Computed values

compound  space group  case  experiment  method  remark  result
Heusler CeAg2In  -  -  -  DFT-r2SCAN  -  density 8.60 g/cm³; energy above competing phases 8 meV/atom; cohesive energy 3.39 eV/atom; states at Fermi level 0.43 per eV per atom
AlGeTe  R-3m  -  -  r²SCAN+rVV10  -  bulk modulus 32 GPa
Mg3BN3  P4/mmm  Na_i  -  the study of a defect (r²SCAN, against HSE06's band edges)  -  defect's formation energy in mid-gap, under the growth that favours it 3.39 eV; interstitial's formation energy in mid-gap, from its element 3.39 eV
PdTi2O6  P42/mnm  -  -  r²SCAN+U  -  volume 10.6 Å³ per atom
Na2Hf3Te6  C2/m  (130) surface  -  r²SCAN+rVV10  -  work function 3.99 eV
Ca4As3  Pbam  -  -  r²SCAN+rVV10  -  bulk modulus 46 GPa
Hg2WO4  C2/c  -  -  DFT-r2SCAN  -  density 9.39 g/cm³; energy above competing phases -29 meV/atom; cohesive energy 4.39 eV/atom
SrLaGa4  P6/mmm  -  -  DFT-r2SCAN  -  density 5.64 g/cm³; energy above competing phases -7 meV/atom; cohesive energy 3.56 eV/atom; states at Fermi level 0.27 per eV per atom
Heusler Co2NbAl  -  -  -  DFT-r2SCAN  -  root-mean-square Fermi velocity 4.75 10⁵ m/s; plasma frequency along a 3.03 eV; plasma frequency along b 3.03 eV; plasma frequency along c 3.03 eV
AuGa5Te8  P-42m  -  -  DFT-r2SCAN  -  electronic permittivity by r2SCAN 11.20
Fe3Al2Si  P-3m1  (10-13) surface  -  DFT-r2SCAN  -  work function 4.47 eV
Mn2Sn3O8  C2/m  -  -  r²SCAN+U  -  bulk modulus 131 GPa
In7Te10  R32  -  -  r²SCAN with spin-orbit coupling  -  spin splitting at the valence edge in r2SCAN 9 meV; linear coefficient of the valence edge's spin splitting in r2SCAN 0.18 eV Å; share of Rashba's pattern in the valence edge's spins in r2SCAN 0.00 %; share of the valence edge's spins on one axis in r2SCAN 36 %; overall share of the valence edge's spins on one axis in r2SCAN 36 %
Ga2Si2O7  C2/c  -  -  r²SCAN+rVV10  -  bulk modulus 132 GPa
Mg4ZnO5  Cmc21  -  -  DFT-HSE06  -  volume 11.8 Å³ per atom
W2NCl9  P21/c  Be_i  -  the study of a defect (r²SCAN+rVV10, against HSE06's band edges)  -  defect's formation energy in mid-gap, under the growth that favours it 0.37 eV; interstitial's formation energy in mid-gap, from its element -2.86 eV
Ca7Ag16CuSe16  Cm  -  -  HSEsol  -  volume 22.3 Å³ per atom
CdZn2S3  Cc  -  -  DFT-HSE06  -  volume 21.6 Å³ per atom
La2MgSi2  P4/mbm  -  -  DFT-r2SCAN  -  shear modulus 45 GPa; Young's modulus 110 GPa
LiSrBi  Pnma  -  -  DFT-r2SCAN  -  theoretical band gap 0.96 eV
LaRuGe  P4/nmm  -  -  r²SCAN+rVV10  -  formation energy -0.74 eV per atom
CaZn2N2  P-3m1  -  -  DFT-r2SCAN  -  density 5.39 g/cm³; energy above competing phases -95 meV/atom; cohesive energy 3.47 eV/atom
CuGa2AsTe2  I-4m2  -  -  r²SCAN+rVV10  -  formation energy -0.34 eV per atom
Li3Pd  Fm-3m  (331) surface  -  DFT-r2SCAN  -  surface energy 0.71 J/m²
KMgP3O9  P-6c2  -  -  DFT-r2SCAN  -  shear modulus 40 GPa; Young's modulus 99 GPa
Zr2O  P-31m  -  -  r²SCAN, for its lowest face  -  surface energy 1.68 J/m²; work function 3.87 eV
LaCO  C2/m  -  -  DFT-HSE06  -  theoretical band gap 4.49 eV
V2SiO4  Pnma  -  -  DFT-r2SCAN  -  shear modulus 66 GPa; Young's modulus 171 GPa
Mg3Zn12SnTe16  I-4m2  (114) slab  -  DFT-r2SCAN  -  surface energy 0.26 J/m²
VO2(B)  C2/m  -  -  DFT-HSE06  the magnetic order is undecided  largest atomic moment 0.80 μB; magnetisation 0.00 T; lead of parallel spins over the best other order -1 meV per magnetic atom
Zr3ZnN  Cmcm  (011) surface  -  DFT-PBEsol  -  surface energy 1.92 J/m²
defect chalcopyrite CdAl2Se4  I-4  -  band gap = 3.08 eV (13 K, optical energy gap)  DFT-HSE06  -  theoretical band gap 3.13 eV